Within revPBE+D3(BJ), ordered CsO3I0.5Br0.5 (space group Cm) ((001) in-plane biaxial strain of -1%) is found to have a theoretical direct gap Eg,dir of 2.627 eV.

Within vdW-DF, In3Ag5Sb4 (space group Pmm2) is found to have a density of states within about 0.4 eV of the Fermi energy of 0.370 states/eV per atom.

NiRuSi4 (space group R-3m) was studied in PBEsol, where its density of states within about 0.4 eV of the Fermi energy equals 0.335 states/eV per atom.

chalcopyrite InCuSe2 (space group I-42d) ((100) in-plane biaxial strain of +2.4%) was studied in PET-OMat-S (machine-learned potential), where its V/N equals 25.7 Å3/atom. As measured, unstrained InCuSe2 (I-42d) has a volume of 24.30 Å³/atom (293 K, diffraction).

AuAgCo2 (space group P-6m2) (+0.75% [1-100] uniaxial strain) was studied in PBEsol, where its V/N equals 14.0 Å3/atom.

Within PBE, ordered Ba0.5Sr0.5HfO3 (space group Fm-3m) ((111) in-plane biaxial strain of -1%) is found to have a theoretical direct gap Eg,dir of 3.593 eV.

Within SevenNet-0 (machine-learned potential), HfZr2N3 (space group C2/m) is found to have a V/N of 12.1 Å3/atom.

In4P3As (space group Amm2) was studied in LDA, where its conduction-band effective mass equals 0.03 m₀.

InAg (space group P4/mmm) ((001) in-plane biaxial strain of +3.6%) was studied in LDA (remark: without LO-TO splitting), where its ω_max(Γ) equals 122 cm^-1.

ordered Cd0.5Zn0.5Se (space group R-3m) was studied in PBE, where its ⟨vF⟩ equals 4.054 10⁵ m/s.

Co3Ti3Ge2Si (space group P-6) was studied in r2SCAN+rVV10 (remark: doubtful: it includes the strain energy of another functional's geometry), where its formation energy per atom equals -0.62 eV atom⁻¹.

Within PBEsol, HfNiSi4 (space group R-3m) is found to have a density of states within about 0.2 eV of the Fermi energy of 0.321 states/eV per atom.